intermetallic TaNb6 (I4/mmm, tetragonal), biaxially strained by +2.4% in the (001) plane / GFN1-xTB (tight binding) / volume: 19 Å³/atom
WMoO4 (tungsten molybdenum oxide) (Amm2, orthorhombic) / DFT-HSE06 / calculated smallest direct gap: 2.139 eV
NbCu7 (Fm-3m), +1.6% biaxial strain in the (001) plane, other dimensions held / DFT-PBEsol (remark: doubtful) / net magnetic moment: 0.2 μB/atom
CoReS4 (cobalt rhenium sulfide) (Cmmm, orthorhombic) / MVS / density of states within about 0.2 eV of the Fermi level: 0.789 states/eV per atom
CdFe3N4 (Pc) / MACE-MPA-0 (machine-learned potential) / bulk modulus: 91 GPa
C4N5Te3 (P-1, triclinic), external pressure of 4.5 GPa / TM / calculated band gap: 0.0 eV
intermetallic ZrNb2Pt (Ama2, orthorhombic), external pressure of 6 GPa / DFT-PBEsol / density of states within about 0.2 eV of the Fermi level: 0.666 states/eV per atom
AsP2SbY4 (Imma, orthorhombic), ordering with Imma symmetry, 46% of pairs unlike / DFT-r2SCAN / density: 5.095 g/cm³ / mean distance to the nearest neighbour: 2.882 Å / lattice constant a: 8.246 Å / lattice constant b: 8.295 Å / lattice constant c: 11.71 Å
intermetallic IrRhPt4Al8 (P2/m, monoclinic) / optPBE-vdW / formation energy: -1.0 eV/atom
intermetallic WCo3Ni4 (I4/mmm, tetragonal) / MACE-MPA-0 (machine-learned potential) / elastic constant C44: 137.0 GPa / Poisson's ratio (Hill average): 0.284 / longitudinal speed of sound in a polycrystal: 5.949 km/s / transverse speed of sound in a polycrystal: 3.268 km/s / elastic Debye temperature: 480.8 K
Mg3Se2Sn3Te4 (C2/m, monoclinic), ε_[001] = +2%, uniaxial / DFT-PBEsol / energy relative to the unstrained cell: 1.647 meV/atom / uniaxial stress, positive in tension: 0.972 GPa
Se4Te3 (C2/m, monoclinic), external pressure of 3 GPa / vdW-DF3-opt2 / density of states within about 0.2 eV of the Fermi level: 0.306 states/eV per atom
As2GeTe4 (R-3m, rhombohedral), +1% equibiaxial strain in (0001), other strain components zero / r2SCAN+rVV10 / mean distance to the nearest neighbour: 2.890 Å / shortest distance from Te to its first shell of neighbours: 2.844 Å / longest distance from Te to its first shell of neighbours: 3.016 Å
Zr3NiO (Cmcm), -0.5% uniaxial strain along [100] / DFT-PBEsol / calculated band gap: 0.0 eV
SSe2TeZn4 (I-42m, tetragonal) / DFT-PBEsol (remark: doubtful) / static dielectric constant: 11
NaAuTe2 (C2/m), +1% biaxial strain in the (001) plane / DFT-PBEsol / volume: 32 Å³/atom
Fe8Al (I4/mmm) / DFT-PBEsol / lattice constant a: 8.424 Å / lattice constant c: 2.803 Å / density: 7.911 g/cm³ / mean distance to the nearest neighbour: 2.395 Å
COTe (R3m, rhombohedral), ε_[11-20] = -1%, uniaxial / rVV10 (remark: doubtful) / mean electron effective mass: 0.94 m_e
C6H14F2N2O10Sn2 (P-1, triclinic), external pressure of 1 GPa / rVV10 (remark: doubtful) / mean electron effective mass: 3.00 m_e
Cd3Pb2SSe3Te (Cm, monoclinic) / DFT-r2SCAN / volume: 33 Å³/atom
Nb2Pt3S6Se4 (P3m1, trigonal) / rev-vdW-DF2 / formation energy: -0.6 eV/atom
HfTiGe (hafnium titanium germanide) (P-62m, hexagonal), ε_[11-20] = -1%, uniaxial / DFT-PBEsol / density of states within about 0.2 eV of the Fermi level: 0.537 states/eV per atom / energy relative to the unstrained cell: 1.233 meV/atom / uniaxial stress, positive in tension: -2.114 GPa
lead monosulfide (PbS) (I4/mmm, tetragonal) / rev-vdW-DF2 / volume: 27 Å³/atom; vs measured: PbS (Fm-3m): volume 25.86 Å³/atom (120 K, diffraction)
Mo3S6Se2W (Imm2, orthorhombic), external pressure of 2 GPa / DFT-HSE06 / calculated band gap: 1.2 eV
molybdenum(IV) selenide (MoSe2) (C2/m, monoclinic), biaxially strained by +2.25% in the (100) plane / vdW-DF2 / volume: 24 Å³/atom
LaMgOP (R-3m, rhombohedral) / MACE-MPA-0 (machine-learned potential) / lowest optical phonon at the zone centre (negative if imaginary): 79.18 cm⁻¹
SSe7Sn3Ti (Pm, monoclinic), biaxially strained by -2.4% in the (001) plane / rev-vdW-DF2 / volume: 24 Å³/atom
Pd2Ga (I4/mcm) / DFT-r2SCAN / lowest optical phonon at the zone centre (negative if imaginary): 76.16 cm⁻¹
vanadium(IV) oxide(R), uniaxial [110] strain of +3%, laterally clamped / DFT-PBEsol / calculated band gap: 0.0 eV; vs measured: unstrained VO2 (P21/c): band gap 0.6 eV
Ge2O6Zr (P-31m, trigonal) / DFT-r2SCAN / lattice constant a: 4.879 Å / lattice constant c: 4.580 Å / density: 5.848 g/cm³ / mean distance to the nearest neighbour: 1.918 Å
CsCr5Se8 (C2/m), at 0.5 GPa / DFT-HSE06 / largest spin moment on one atom: 3.210 μB
Na3CrH6 (sodium chromium hydride) (C2/m, monoclinic), -1.5% equibiaxial strain in (001), other strain components zero / DFT-r2SCAN / net magnetic moment: 0.3 μB/atom